Simulation summary

## rock-salt ScAs (Fm-3m), at 15 GPa
LDA results
polycrystalline Poisson's ratio ν (Hill average): 0.292
polycrystalline longitudinal sound velocity: 6.629 km s⁻¹
v$_t$ (polycrystal): 3.595 km s⁻¹
Debye temperature from elastic constants: 463.9 K

## CaMg2N2 (P-3m1), -1.6% biaxial strain in the (0001) plane
PBEsol results
bulk modulus B: 117 GPa

## B2NP (P-4m2), -1% biaxial strain in the (001) plane
GFN1-xTB (tight binding) results
calculated band gap: 2.35 eV

## PbTiO$_3$ (P4mm), +0.75% biaxial strain in the (001) plane
PBEsol results
volume per atom: 12.5 A^3/atom
lab value: unstrained PbTiO3 (P4mm): volume 12.68 Å³/atom (298 K, diffraction)